r2SCAN run on MoₓSn₁₋ₓNi₃ (x = 0.75) (Pmmn), random solid solution finished: volume = 12 A^3/atom
r2SCAN run on ScₓZr₁₋ₓAl₃ (x = 0.25) (Pm3̄m), random solid solution finished: volume = 17 A^3/atom
r2SCAN run on stannite CuZn₂GaS₄ finished: volume = 19 A^3/atom; vs measured: volume = 19.03 Å³/atom (299 K, diffraction)
r2SCAN run on Ag3O4 (P21/c) finished: volume = 13 A^3/atom; vs measured: volume = 12.84 Å³/atom (diffraction)